Computed values

θ-dinickel silicide, pressure: 10 GPa by PBEsol -> cell volume per atom 10 Å³/atom; vs lab value: Ni2Si (P63/mmc) at ambient pressure: volume = 10.51 Å³/atom (diffraction)
aluminum tantalate (AlTaO4) [Cmmm, No. 65] by WC -> cell volume per atom 10 Å³/atom; vs lab value: AlTaO4 (C2/m): volume = 11.73 Å³/atom (diffraction)
K2HgAs [P63/mmc, No. 194] by LDA -> cell volume per atom 29 Å³/atom
alpha-ThSi2-type strontium disilicide by PBE -> cell volume per atom 23 Å³/atom; vs lab value: volume = 22.63 Å³/atom (diffraction)
strontium titanate (SrTiO3) [P63/mmc, No. 194] by rigid-ion Morse (force field) -> cell volume per atom 13 Å³/atom; vs lab value: SrTiO3 (Pm-3m): volume = 11.91 Å³/atom (diffraction)
NaCu3O2 [R-3m], at 2.5 GPa by MACE-MPA-0 (machine-learned potential) -> cell volume per atom 14 Å³/atom
NbMoN2 [P-6m2, No. 187], pressure: 7.5 GPa by MACE-MPA-0 (machine-learned potential) -> cell volume per atom 10 Å³/atom
V2WCN2 [Pm, No. 6] by r2SCAN -> cell volume per atom 10 Å³/atom
CsKTe [F-43m, No. 216] by LDA -> cell volume per atom 48 Å³/atom
TiCuAl4 [Amm2], +0.5% biaxial strain in the (001) plane by EAM (force field) -> cell volume per atom 16 Å³/atom
wurtzite cadmium sulfide by PET-OMat-S (machine-learned potential) -> cell volume per atom 26 Å³/atom; vs lab value: volume = 25.12 Å³/atom (diffraction)
In10GaSn [C2] by PBE -> cell volume per atom 27 Å³/atom
In2Ga2AlN5 [C2221], -0.5% uniaxial strain along [010] by GFN1-xTB (tight binding) -> cell volume per atom 14 Å³/atom
ScGaAl2O6 [R3, No. 146] by revPBE -> cell volume per atom 10 Å³/atom
LuV3O9 [P21/m, No. 11] by PBE+U -> cell volume per atom 11 Å³/atom
CdIn4As4S [R3m, No. 160], under biaxial strain of +1% in the (10-10) plane by LDA -> cell volume per atom 27 Å³/atom